## ZB InP, at 6 GPa
PBEsol+D3(BJ) results
reciprocal of the direction-averaged inverse hole effective mass: 0.172 m0
experiment: InP (F-43m) at ambient pressure: hole mass = 0.56 m_e (300 K)

## ZrMo in Pm-3m, No. 221
PBE results
density of states within about 0.2 eV of the Fermi energy: 1.735 states/eV per atom
average vF: 4.494 10⁵ m/s

## Ru2AlSi in P4/mmm, No. 123, 1 + 1 superlattice
PBEsol results
phonon-limited basal-plane resistivity at 300 K: 6.421 micro-ohm cm
phonon-limited resistivity along the c axis at 300 K: 7.392 micro-ohm cm
electron-phonon mass enhancement parameter λ: 0.313
electronic mean free path at T = 300 K: 15.98 nm

## CrB-type CaSi
r2SCAN results
density of states within about 0.2 eV of the Fermi energy: 0.381 states/eV per atom
average vF: 3.985 10⁵ m/s

## wurtzite BP, at 16 GPa
B3LYP results
calculated smallest valence-to-conduction band gap at the same k-point: 4.329 eV
experiment: BP (F-43m): smallest direct gap = 4.25 eV (film, photo- and electroreflectance)

## c-BN, -2% biaxial strain in the (110) plane
GFN1-xTB (tight binding) results
calculated Eg: 9.79 eV
experiment: unstrained BN (zincblende, F-43m): band gap = 6.4 eV (300 K, indirect)

## half-Heusler HfNiSn
vdW-DF-cx results
V/N: 18.6 Å3/atom
experiment: volume = 18.77 Å³/atom (diffraction)

## LaAl2Ge2 in P-3m1, No. 164, +1% uniaxial strain along [0001]
PBEsol results
average lateral strain: -0.370 %

## TiMoN in R3m, No. 160
RPBE results
V/N: 12.5 Å3/atom

## L12 Pt3Sn in Pm-3m, No. 221
r²SCAN+SOC results
calculated Eg: 0.00 eV

## BaCd3O4 in Pm-3m
PBEsol results
ρ: 7.423 g/cm³
mean nearest-neighbor separation: 2.469 Å
a: 4.939 Å
mean nearest-neighbour (NN) distance of cadmium for a coordination number of 6: 2.469 Å
mean nearest-neighbour (NN) distance of barium for a coordination number of 6: 2.469 Å

## SrHgO2 in R-3m, No. 166
HSE06@PBE results
calculated smallest valence-to-conduction band gap at the same k-point: 4.315 eV

## minrecordite (CaZnC2O6)
PBEsol results
ρ: 3.517 g/cm³
mean nearest-neighbor separation: 1.478 Å
a: 4.812 Å
unit-cell edge length c: 15.93 Å
mean distance d_avg of the 6 nearest atoms from the Zn site: 2.100 Å
experiment: density = 3.45 g/cm³ (minrecordite), a = 4.818, c = 16.029 Å (minrecordite)

## YAlN2 in P3m1
LDA results
static εr: 12.1

## calcite (CaCO3), +0.8% biaxial strain in the (0001) plane
PBEsol results
V/N: 12.3 Å3/atom
experiment: unstrained CaCO3 (R-3c): volume = 12.25 Å³/atom (297 K, diffraction)

## kotulskite (PdTe) in P63/mmc, No. 194
PBE results
remark: without LO-TO splitting
highest-frequency Γ mode without LO–TO splitting: 168 1/cm